Q: What does AM05 give for In substituting for Sn (InSn) in SnSi5 (space group No. 119) (on 1 of 5 sublattice sites) (remark: doubtful: it includes the strain energy of another functional's geometry)?
A: The substitution energy E_sub is 0.7 eV.

Task: estimate the non-SCC DFTB (tight binding) result for the (10-10) surface of SiC (space group No. 194) (5.0 Å thick).
Answer: surface energy 1.4 J/m^2
Measurements on SiC (hexagonal, P63mc) find a mean surface energy of 3 J/m².

Task: estimate the r2SCAN result for CoFeP (space group No. 62).
Answer: near-Fermi-level density of states (DOS, window half-width ≈ 0.4 eV) 0.395 states/eV per atom, DOS spin polarization near EF -29.12 % and maximum atom-resolved spin moment 2.048 μ_B

Q: What does PBEsol give for a (110)-oriented film of RhMn (~8 Å thick, outermost Mn replaced by Ti)?
A: The average nearest-neighbor distance is 2.569 angstrom, the out-of-plane distance between the outermost atoms is 6.583 angstrom and the distance from a substituent to the closest unsubstituted atom of the slab is 2.595 angstrom.

Q: What does PBEsol give for Sn3ZrHf2N8 (space group No. 1)?
A: The calculated maximum bandgap in the neighbourhood of the Fermi energy is 1.112 eV and the calculated energy gap between occupied and unoccupied states is 1.112 eV.

Task: estimate the r2SCAN result for N substituting for C (site 1 of 2) in TaC (space group P63mc) (1 in 16).
Answer: near-Fermi-level density of states (DOS, window half-width ≈ 0.4 eV) 0.357 states/eV per atom

Q: What does PBEsol give for GaAlSc2Mg2O8 (space group No. 6) (remark: doubtful)?
A: The directionally averaged hole effective mass (harmonic mean) is 2.008 m0.

Q: What does HSE06@PBE give for a sheet of SnHfO3 (space group R-3) (1 layer)?
A: The electron affinity χ is 1.5 eV.

Q: What does HSE06+D4 give for CuAu-ordered AlGaAs2?
A: The calculated VBM–CBM gap is 1.8 eV.

Q: What does PBEsol give for the (11-20) surface of Sn3C2Ge (space group P3m1) (7.5 Å film)?
A: The surface energy is 0.9 J/m^2.

Q: What does PW91 give for TiZrZn2O6 (space group No. 12) (remark: doubtful)?
A: The directionally averaged hole effective mass (harmonic mean) is 2.024 m0.

Task: estimate the PBE result for a neutral vacancy on the O sublattice (VO) (site 1 of 2) in Mg2GeSiO6 (space group No. 146) (40-atom supercell, elemental reference states) (remark: doubtful: it includes the strain energy of another functional's geometry).
Answer: formation enthalpy 4.8 eV

Task: estimate the LDA result for the (100) surface of Al4ZnPd (space group No. 97) (12.4 Å thick) (remark: doubtful: it includes the strain energy of another functional's geometry).
Answer: surface energy 1.3 J/m^2

Task: estimate the r2SCAN result for the (100) surface of GaPO4 (space group No. 82) (4.9 Å thick) (remark: doubtful: it includes the strain energy of another functional's geometry).
Answer: surface energy 1.0 J/m^2

Task: estimate the PBEsol result for the (010) surface of Si2CGe (space group No. 8) (8.5 Å thick).
Answer: surface energy 1.1 J/m^2

Q: What does MACE-MPA-0 (machine-learned potential) give for a neutral Se-on-S antisite (site 3 of 7) in Ta2W2S7Se (space group P3m1) (36-atom cell, from the pure elements) (remark: doubtful: it includes the strain energy of another functional's geometry)?
A: The formation enthalpy is 0.4 eV.

Q: What does PBEsol give for a (110)-oriented film of NiPdMn2 (around 8 Å in thickness, indices relative to the ordered structure's axes)?
A: The vacuum work function is 4.6 eV.

Q: What does PBEsol give for neutral antisite Nb on the Ta sublattice (NbTa) in NbTa2K3O9 (space group No. 123) (30-atom host supercell)?
A: The average outward displacement of the defect's nearest neighbors is -0.002 angstrom and the max. displacement of host atoms is 0.006 angstrom.

Task: estimate the r2SCAN result for neutral antisite Pt on the Ir sublattice (PtIr) in PtIr (space group No. 166) (supercell of 32 atoms, under iridium-rich conditions) (remark: doubtful).
Answer: formation enthalpy -0.3 eV

Q: What does HSE06@PBE give for the (11-20) surface of AlGaO3 (space group No. 161) (4.9 Å thick)?
A: The calculated VBM–CBM gap is 3.7 eV.
In the lab, AlGaO3 (alloy, R-3c) shows a band gap of 6.45 eV (film, XPS energy-loss onset).

Q: What does PBE give for the (001) surface of Al5Cd (space group No. 10) (21.6 Å thick)?
A: The average nearest-neighbor distance is 2.868 angstrom, the film thickness (nucleus to nucleus) is 19.49 angstrom and the shortest nearest-neighbor distance is 2.821 angstrom.

Q: What does PBEsol give for the (101) surface of CaSrF4 (space group No. 123) (12.9 Å thick)?
A: The surface energy is 0.4 J/m^2.

Q: What does RPBE give for a neutral Ge vacancy (site 6 of 6) in Ge5Si (space group R3) (24-atom cell, Ge-rich) (remark: doubtful)?
A: The formation enthalpy is 2.3 eV.

Task: estimate the PBE result for TiHfSr2O6 (space group No. 87) (remark: doubtful: the cell and its end members may not have kept one structure).
Answer: mixing energy relative to SrTiO3 and SrHfO3 in the I4/mcm structure 9.051 meV per atom